Computed values

Within vdW-DF-cx, the V-Cu compound V5Cu [No. 65] is found to have a volume of 13 Å³/atom.
the tantalum titanium carbide TaTi2C [No. 194] was studied in PBEsol, where its volume equals 14 Å³/atom.
Within HISS, the V-Ru compound VRu5 [No. 65] is found to have a volume of 13 Å³/atom.
SrCaAu2Zn [Imm2] (+2% uniaxial strain along [001]) was studied in PBEsol, where its volume equals 24 Å³/atom.
Within MACE-MPA-0 (machine-learned potential), Zr3SiSe [No. 63] (+1.6% (001) biaxial strain) is found to have a volume of 21 Å³/atom.
TaW2Mo5 [I4/mmm] was studied in r2SCAN+SOC, where its volume equals 16 Å³/atom.
the strontium calcium titanium nitride SrCaTi2N4 [No. 99] was studied in HSE06, where its volume equals 14 Å³/atom.
SrZnO2 [R-3m] (+2% biaxial strain in the (10-10) plane) was studied in r2SCAN+D4, where its volume equals 19 Å³/atom. As measured, unstrained SrZnO2 (Pnma) has a volume of 13.90 Å³/atom (diffraction).
Within PBEsol, ZnHg5Te6 [I222] is found to have a volume of 30 Å³/atom.
WTaGeSi3 [No. 99] (+1.6% (100) biaxial strain) was studied in HSE06, where its volume equals 15 Å³/atom.
Al2PSb [R3m] was studied in PET-MAD-S 1.6 (machine-learned potential), where its volume equals 25 Å³/atom.
Within HSE06, HgPb2ZnTe4 [C2/m] is found to have a volume of 31 Å³/atom.
the Ir-Pt-Rh compound IrPt3Rh4 [No. 166] was studied in optB88-vdW, where its volume equals 15 Å³/atom.
Within PBEsol, Cd2Pb2SSe3 [P3m1] is found to have a volume of 31 Å³/atom.
Mg6SeTe5 [R3] was studied in r2SCAN, where its volume equals 32 Å³/atom.
the Sc-Co-Al-Ga compound Sc3CoAl3Ga2 [No. 189] was studied in GAM, where its volume equals 17 Å³/atom.
Zn2SeTe [No. 160] (+3% (0001) biaxial strain) was studied in Stillinger-Weber (force field), where its volume equals 27 Å³/atom.
Ge8SSe3Te4 [No. 166] was studied in rev-vdW-DF2, where its volume equals 25 Å³/atom.
the Au-Ag compound Au3Ag2 [No. 12] (-2.4% (001) biaxial strain) was studied in SevenNet-l3i5 (machine-learned potential), where its volume equals 18 Å³/atom.
the radium lutetium bismuth oxide Ra2LuBiO6 [No. 225] was studied in LDA, where its volume equals 16 Å³/atom.
Within r2SCAN-L, the sodium lithium fluoride NaLi2F3 [No. 139] is found to have a volume of 10 Å³/atom.
the manganese zinc carbide Mn3ZnC [No. 221] (+1.2% (110) biaxial strain) was studied in r2SCAN, where its volume equals 13 Å³/atom.
the strontium zinc gallium germanide SrZn2GaGe [No. 107] was studied in PBEsol+D3(BJ), where its volume equals 19 Å³/atom.
ScGa3Al2 [P-3m1] was studied in MS2, where its volume equals 17 Å³/atom.